First-principles data

| compound | symmetry | system | theory | remark | result | experimental value |
|---|---|---|---|---|---|---|
| Ag3AuIn2Ga2Te8 | P-4 | temperature: 900, bands: hse06 | Boltzmann transport with scattering in proportion to the density of states (r2SCAN's bands fitted to HSE06's, with spin-orbit coupling) | - | undoped Seebeck coefficient at 900 K (scattering rate proportional to the DOS) -381 uV/K | - |
| Ba3LaTi4O12 | R32 | - | r2SCAN+DMFT at 600 K with no U on the anions, paramagnetic, from the conductivity under 0.5 eV | - | ħω_p (DMFT, σ(ω) integrated from 0 to 0.5 eV) 2.17 eV | - |
| PtVO4 | Cmmm | temperature: 300 | r2SCAN+U | - | four-phonon contribution to the total scattering rate of heat-carrying phonons at 300 K (BTE, r2SCAN+U) 3.9 %; r2SCAN+U BTE phonon MFP at 50% thermal conductivity accumulation at 300 K 97.4 nm | - |
| LiRu7Rh4 | P-6m2 | spin-orbit: if heavy | phonons alone in r2SCAN, at 300 K | - | ρ_ph(300 K) from r2SCAN with any SOC correction 10.74 micro-ohm cm; electron MFP at 300 K (r²SCAN, incl. SOC correction if any) 6.6 nm | - |
| Zn2BeSe3 | Cmc21 | - | r2SCAN+rVV10 | - | bulk elastic modulus 72 GPa | - |
| TaO2 | Fm-3m | - | r²SCAN | - | atomic volume 10.3 Å³ per atom | TaO2 (I41/a): volume = 11.31 Å³/atom (diffraction) |
| Pd3TeO6 | C2/m | - | r²SCAN | - | mass density 7.11 g/cm³; energy relative to competing phases 25 meV per atom; cohesive energy E_c 3.86 eV/atom | - |
| CuCmO2 | R-3m | - | r2SCAN+U | - | atomic volume 16.9 Å³ per atom | - |
| Fe5RhO9 | P3c1 | - | r²SCAN | - | bulk elastic modulus 216 GPa | - |
| Sm4Al2O9 | P21/c | - | r²SCAN | - | mass density 6.11 g/cm³; energy relative to competing phases 22 meV per atom | - |
| ScGeSbTe4 | Pnma | temperature: 900, bands: hse06, carriers: holes, doping: 19 | AMSET without the carriers' screening of phonons (r2SCAN's bands fitted to HSE06's, with spin-orbit coupling) | - | Seebeck coefficient calculated with AMSET at 900 K and a hole concentration of 10¹⁹ cm⁻³ 216 uV/K; maximum p-type power factor along the best axis at 900 K from AMSET 24.6 μW/(cm K²); best-to-worst-axis S²σ ratio at 900 K from AMSET, at the hole concentration that maximises the best-axis S²σ 16.0 | - |
| BaLaVMoO6 | F-43m | - | r²SCAN | - | integrated solar absorptance A_sol of an optically flat surface 65 %; light transmittance τ_v of a layer of thickness 200 nm under daylight illumination 1 %; plasmonic quality factor −ε_1/ε_2 at 555 nm 0.00; reflectivity R(λ = 555 nm) 20 % | - |
| HfW2O8 | Cmmm | - | r2SCAN+rVV10 | the magnetic order is undecided | magnetization M 0.05 Bohr magnetons per atom | - |
| YGeSbTe4 | Pnma | temperature: 900, bands: hse06, carriers: holes, doping: 19 | r2SCAN's bands fitted to HSE06's (with spin-orbit coupling) | - | band gap used in the calculation (HSE06 with spin-orbit coupling) 0.54 eV | - |
| PbSb2Te | R3m | - | r2SCAN+rVV10 | - | bulk elastic modulus 34 GPa | - |
| Fe2HfGe(100) | Fm-3m | NSP calculation | r2SCAN+rVV10 | may be polar | surface energy γ 3.22 J/m^2 | - |
| Sc3MgZr4VTc15 | P3m1 | spin-orbit: if heavy | r2SCAN with the coupling to phonons | - | Sommerfeld coefficient γ (r2SCAN, SOC-corrected where applicable) 90.27 mJ/(mol K²) | - |
| AgCu2Sc3Se6 | P31m | temperature: 900, bands: hse06, carriers: holes, doping: 19 | strained cells' levels (r2SCAN, without spin-orbit coupling) | - | valence-band deformation potential 1.5 eV | - |
| normal spinel Mg2SnO4 | Fd-3m | temperature: 300 | r²SCAN | - | LTC in the direction of easiest heat flow at 300 K from the phonon Boltzmann equation at the r2SCAN level 27.66 W/m·K; direction-averaged phonon thermal conductivity of the isotopically pure crystal at 300 K from the Boltzmann transport equation with r2SCAN 28.99 W/m·K; four-phonon contribution to the total scattering rate of heat-carrying phonons at 300 K (BTE, r2SCAN) 2.9 %; mean free path above which phonons carry half of the heat at 300 K (Boltzmann transport, r²SCAN) 140.6 nm; lattice thermal conductivity along the a axis at 300 K from the Boltzmann transport equation with r2SCAN 27.66 W/m·K; lattice contribution to the thermal conductivity along b at 300 K (Boltzmann transport, r2SCAN meta-GGA) 27.66 W/m·K | - |
| Ta8W | P-31m | - | r²SCAN | - | magnetization M 0.00 Bohr magnetons per atom | - |
| Ta8CN7 | Fm-3m | - | r²SCAN | - | bulk elastic modulus 343 GPa | - |
| AgAlTeS | Cc | - | r2SCAN+rVV10 | - | G 18 GPa; Young's modulus 49 GPa | - |
| Y5Pt2In4 | Pbam | - | r²SCAN | - | magnetization M 0.00 Bohr magnetons per atom | - |
| NiGeO3 | C2/c | - | HSE | without scattering by spins | κ_ph(300 K) along a from HSE06 Boltzmann transport calculations 9.10 W/m·K; HSE06-BTE κ_l ∥ b at 300 K 9.21 W/m·K; phonon thermal conductivity along c at 300 K from Boltzmann transport calculations with the HSE06 hybrid functional 14.13 W/m·K; isotopically pure mean κ_L at 300 K (HSE06, BTE) 11.39 W/m·K; BTE-calculated κ_latt in the direction of easiest heat flow at 300 K (DFT-HSE06) 16.07 W/m·K | - |
| CaCu2Ga8(116) | I4/mmm | - | r²SCAN | - | surface energy γ 0.92 J/m^2 | - |
| MgPtBe4 | F-43m | - | HSE | - | computed minimum direct energy gap 1.02 eV | - |
| SbI4(100) | P-43m | - | r2SCAN+rVV10 | - | WF 5.60 eV | - |
| In2Mo6Se7 | R3 | - | r²SCAN | - | atomic volume 21.3 Å³ per atom | - |
| TeO2 | P-421m | - | HSE06+D3 | - | computed minimum direct energy gap 4.91 eV; mass density 5.32 g/cm³; energy relative to competing phases 25 meV per atom | TeO2 (alpha-TeO2 (paratellurite), P41212): smallest direct gap = 3.79 eV (powder, diffuse reflectance spectroscopy); TeO2 (tetragonal 422, P41212): density = 5990 kg/m³ |
| Ca2SmTaO6 | P21 | temperature: 300 | r²SCAN | - | c-axis lattice thermal conductivity at 300 K from the Boltzmann transport equation with r2SCAN 1.82 W/m·K | - |
| Na4NiRuO6 | C2 | - | r2SCAN+U | - | G 62 GPa; Young's modulus 153 GPa | - |
| MgSnP2 | I-42d | wavelength: 470, thickness: 500, diameter: 20, bias: 1.2, gap: HSE06, bands: semilocal | a photodiode's simulation (drift-diffusion, with HSE06's gap and AMSET on r2SCAN's bands) | - | QE at 470 nm 95 %; saturation current density J_sat 9535.7 A/cm² | - |